First-principles data

Crystal; Symmetry; System; Functional; Remark; Result; observed
Hf2Si3C5; P3m1, No. 156; point defect P_{C} (site 5 of 5), 1 out of 15; r2SCAN; -; "theoretical widest gap near the Fermi level 1.044 eV; theoretical gap between filled and empty levels 0.000 eV"; -
(110)-oriented rocksalt zinc(II) oxide surface; -; 6.0 Å slab; PBE; doubtful: the gap is so narrow that the bands may be crossed or inverted; theoretical smallest direct gap 0.097 eV; bulk ZnO (wurtzite, P63mc): band gap = 3.2 eV
TaWO4; Cmmm, No. 65; -; PBEsol; -; density of states within about 0.4 eV of the Fermi level 0.425 states/eV per atom; -
(010)-oriented HfVO4 surface; Cmmm, No. 65; 13.3 Å slab; PBE; -; "mean distance to the nearest neighbour 1.940 Å; distance between the film's outermost nuclei 12.50 Å; shortest distance between two atoms 1.829 Å"; -
Mg6Sb3As; R-3m, No. 166; -; PBEsol; -; "shear modulus (Hill average) 24.14 GPa; Young's modulus (Hill average) 61.07 GPa; highest zone-centre vibration of the computed cell 315.7 cm⁻¹; Poisson's ratio (Hill average) 0.265; longitudinal speed of sound in a polycrystal 4.606 km/s; transverse speed of sound in a polycrystal 2.604 km/s"; -
indium(III) phosphide (InP); -; -; revPBE; -; theoretical band gap 0.79 eV; band gap = 1.3 eV (p-type)
calcium pernitride (CaN2); -; (100) thin film, approximately 9 Å thick, with Mg on the outermost Ca sites; PBE; -; "mean distance to the nearest neighbour 1.609 Å; height between the outermost atoms 7.436 Å; distance from a replaced site to the nearest atom of the rest of the film 2.189 Å"; -
Zr3CN2; P-3m1; Hf substituting for Zr (next to 3 C and 3 N), 1 in 12; PBEsol; -; "lattice constant a 3.251 Å; lattice constant c 7.933 Å; mean distance from the doped site to its 6 nearest neighbours 2.286 Å; change in volume per atom -0.353 %"; -
BaMn2P2; -; (101) film, about 7 Å thick; PBEsol; -; "density of states within about 0.2 eV of the Fermi level 0.788 states/eV per atom; spin polarisation near the Fermi level -52.01 %; largest spin moment on one atom 2.596 μB"; -
Mg2ZnO3; Pmmm, No. 47; point defect V_{Mg}^× (site 1 of 3), 48-atom simulation cell; PBEsol; -; "mean outward shift of the defect site's first shell of neighbours 0.131 Å; largest shift of a host atom 0.139 Å"; -
RuCoAl2; Fm-3m; Mn substituting for Ru, 1 in 8; PBE; -; "density of states within about 0.4 eV of the Fermi level 0.437 states/eV per atom; spin polarisation near the Fermi level -14.50 %; net spin moment of the cell 3.303 μB; largest spin moment on one atom 2.736 μB"; -
palladium (Pd); -; -; r2SCAN; doubtful; density of states within about 0.4 eV of the Fermi level 1.510 states/eV per atom; -
L10 NiFe; P4/mmm; -; PBEsol; -; "density of states within about 0.2 eV of the Fermi level 0.639 states/eV per atom; mean Fermi velocity 4.558 10⁵ m/s; spin polarisation near the Fermi level -48.17 %; largest spin moment on one atom 2.683 μB"; Fe0.5Ni0.5 (alloy, Fm-3m): ordered moment = 2.54 μB (single crystal, for Fe, 300 K, disordered, neutron scattering)
AlRhTa2O8; Imm2; -; PBE; doubtful; hole mass (harmonic mean over directions) 1.549 m_e; -
Ga2Al2GeO8; Cm, No. 8; point defect V_{Ga}^× (4-fold site), 26-atom simulation cell, with respect to the elemental phases; MACE-MPA-0 (machine-learned potential); -; defect formation energy 9.17 eV; -
In2GaSe4; P3m1, No. 156; -; PBE+D3(BJ); -; "lattice constant a 4.078 Å; lattice constant c 13.26 Å; density 5.351 g/cm³; mean distance to the nearest neighbour 2.585 Å; mean spacing of the layers 13.26 Å"; -
β-trisilicon tetranitride; P63/m, No. 176; point defect N_{i}^×, Si-rich environment, 28 atoms per supercell; LDA; doubtful: it includes the strain energy of another functional's geometry; defect formation energy 7.17 eV; -
(110)-oriented MoGeSi surface; I4mm, No. 107; 11.6 Å slab; MACE-MPA-0 (machine-learned potential); -; surface energy 1.53 J/m²; -
YMn6Sn3SiGe2; P-6m2, No. 187; -; MACE-MPA-0 (machine-learned potential); -; "shear modulus (Hill average) 71.81 GPa; Young's modulus (Hill average) 172.8 GPa; highest zone-centre vibration of the computed cell 253.5 cm⁻¹; energy of mixing from YMn6Sn4Ge2 and YMn6Si4Ge2 in the P6/mmm structure 37.65 meV/atom; Poisson's ratio (Hill average) 0.203; longitudinal speed of sound in a polycrystal 5.078 km/s"; -
Al4PAs3; Pmm2, No. 25; point defect V_{P}^×, 32-atom simulation cell, with respect to the elemental phases; PBE+D3(BJ); doubtful: it includes the strain energy of another functional's geometry; defect formation energy 4.52 eV; -
TaNbC2; P-6m2; (11-20) surface, 5.5 Å film; PBEsol; -; surface energy 2.32 J/m²; -
Ni3Ga; Pm-3m; Bi substituting for Ga, 1 in 8; LDA; -; "density of states within about 0.4 eV of the Fermi level 0.943 states/eV per atom; net spin moment of the cell 0.003 μB; largest spin moment on one atom 0.000 μB"; -
rhombohedral sodium niobium oxide; R3c, No. 161; -; PBE; -; "theoretical widest gap near the Fermi level 2.541 eV; theoretical gap between filled and empty levels 2.541 eV"; NaNbO3 (Pbcm): optical gap = 3.5 eV (at an unstated temperature, by electron energy-loss spectroscopy, on a polycrystal)
low cristobalite (silicon dioxide); -; -; PBE0@PBE; -; "theoretical widest gap near the Fermi level 8.193 eV; theoretical gap between filled and empty levels 8.193 eV"; SiO2 (phase not stated): band gap = 9.0 eV (indirect)
(100)-oriented alpha-magnesium dihydride surface; P42/mnm, No. 136; 20.1 Å slab; PBE+D4; -; electron affinity 3.01 eV; -
Zr6CN3; R3, No. 146; point defect O_{N} (site 3 of 3), 1 out of 9; r2SCAN; -; substitution energy -2.07 eV; -
GaAlInN3; P3m1; C substituting for N (next to 3 Ga and 3 In), 16.7% C; PBEsol; -; "lattice constant a 3.043 Å; lattice constant c 7.662 Å; mean distance from the doped site to its 6 nearest neighbours 2.257 Å; change in volume per atom 1.568 %"; -
cubic BAs; F-43m; (110) surface, 5.1 Å film; PET-OMat-S+D3(BJ) (machine-learned potential); -; surface energy 1.90 J/m²; -
(10-10)-oriented hexagonal close-packed elemental silver surface; -; 12.3 Å slab; PBEsol; -; density of states within about 0.2 eV of the Fermi level 0.289 states/eV per atom; -
WMo2Si6; C222, No. 21; -; PBEsol; -; "lattice constant a 4.583 Å; lattice constant b 7.931 Å; lattice constant c 6.585 Å; density 7.551 g/cm³; mean distance to the nearest neighbour 2.555 Å; shortest distance between two atoms 2.545 Å"; -
TaTi3Si3Ge; Pmm2, No. 25; point defect Zr_{Ti} (site 2 of 3), with 8.33% zirconium and -1.2% equibiaxial strain parallel to (001) in the ordered crystal's frame; LDA; -; density of states within about 0.4 eV of the Fermi level 0.574 states/eV per atom; -
Zn2GeSiN4; Pc; -; LDA; -; theoretical band gap 2.56 eV; -